| Formula | Space group | Case | Method | Remark | Result | experiment |
|---|---|---|---|---|---|---|
| ordered InP0.5As0.5 | P-4m2 | - | GFN1-xTB (tight binding) | - | shear modulus (Hill average) 18.72 GPa; Young's modulus (Hill average) 50.87 GPa; elastic constant C11 89.43 GPa; elastic constant C12 38.70 GPa; elastic constant C13 51.49 GPa; elastic constant C33 78.49 GPa | - |
| CdS | P3221 | on the lattice of HgS | PET-MAD-S 1.6+D3(BJ) (machine-learned potential) | - | shear modulus (Hill average) 23.23 GPa; Young's modulus (Hill average) 59.86 GPa; elastic constant C11 72.85 GPa; elastic constant C12 26.98 GPa; elastic constant C13 34.37 GPa; elastic constant C33 92.01 GPa | unstrained CdS (P63mc): Young's modulus 45 GPa; unstrained CdS (hexagonal, P63mc): shear modulus 15 GPa (293 K, polycrystal average from single-crystal data) |
| Pt3Fe | Pm-3m | on the lattice of Pt3Sn | PET-OMat-S (machine-learned potential) | - | shear modulus (Hill average) 48.83 GPa; Young's modulus (Hill average) 130.9 GPa; elastic constant C11 185.0 GPa; elastic constant C12 111.9 GPa; elastic constant C44 59.29 GPa; Poisson's ratio (Hill average) 0.340 | - |
| MgMnTe2 | Cm | - | MACE-MPA-0 (machine-learned potential) | - | shear modulus (Hill average) 11.92 GPa; Young's modulus (Hill average) 32.38 GPa; highest zone-centre vibration of the computed cell 239.3 cm⁻¹; Poisson's ratio (Hill average) 0.358; longitudinal speed of sound in a polycrystal 3.625 km/s; transverse speed of sound in a polycrystal 1.705 km/s | - |
| Pb3HfTi2O9 | Pm | - | MACE-MPA-0 (machine-learned potential) | - | shear modulus (Hill average) 28.56 GPa; Young's modulus (Hill average) 73.76 GPa; Poisson's ratio (Hill average) 0.291; longitudinal speed of sound in a polycrystal 3.481 km/s; transverse speed of sound in a polycrystal 1.889 km/s; elastic Debye temperature 258.0 K | - |
| CoNi2B3 | Amm2 | - | SevenNet-l3i5 (machine-learned potential) | - | shear modulus (Hill average) 81.74 GPa; Young's modulus (Hill average) 223.2 GPa | - |
| CuScO2 | P63/mmc | on the lattice of CuGaO2 | MACE-MPA-0 (machine-learned potential) | - | shear modulus (Hill average) 42.38 GPa; Young's modulus (Hill average) 119.4 GPa; elastic constant C11 284.1 GPa; elastic constant C12 138.3 GPa; elastic constant C13 176.4 GPa; elastic constant C33 497.2 GPa | - |
| LaCu | Pm-3m | on the lattice of LaAg | PET-OMAD-S (machine-learned potential) | - | shear modulus (Hill average) 11.37 GPa; Young's modulus (Hill average) 30.78 GPa; elastic constant C11 53.23 GPa; elastic constant C12 25.79 GPa; elastic constant C44 10.03 GPa; Poisson's ratio (Hill average) 0.353 | - |
| GaAlAsSb | P3m1 | - | PBE | doubtful | shear modulus (Hill average) 29.07 GPa; Young's modulus (Hill average) 73.57 GPa; elastic constant C11 90.15 GPa; elastic constant C12 38.25 GPa; elastic constant C13 23.93 GPa; elastic constant C33 118.8 GPa | - |
| wurtzite InAs | P63mc | - | GFN1-xTB (tight binding) | - | shear modulus (Hill average) 14.07 GPa; Young's modulus (Hill average) 38.78 GPa; elastic constant C11 72.19 GPa; elastic constant C12 45.87 GPa; elastic constant C13 37.82 GPa; elastic constant C33 90.81 GPa | InAs (F-43m): shear modulus 29.5 GPa (isotropic average of measured elastic constants), Young's modulus 74 GPa |
| Ag3Zn3Ge2 | Pmm2 | - | PET-OMat-S (machine-learned potential) | - | shear modulus (Hill average) 11.61 GPa; Young's modulus (Hill average) 33.12 GPa; Poisson's ratio (Hill average) 0.426; longitudinal speed of sound in a polycrystal 3.347 km/s; transverse speed of sound in a polycrystal 1.203 km/s; elastic Debye temperature 157.6 K | - |
| ordered AlP0.6As0.4 | R3m | - | GFN1-xTB (tight binding) | - | shear modulus (Hill average) 33.65 GPa; Young's modulus (Hill average) 86.76 GPa; elastic constant C11 121.7 GPa; elastic constant C12 45.97 GPa; elastic constant C13 37.87 GPa; elastic constant C33 130.7 GPa | - |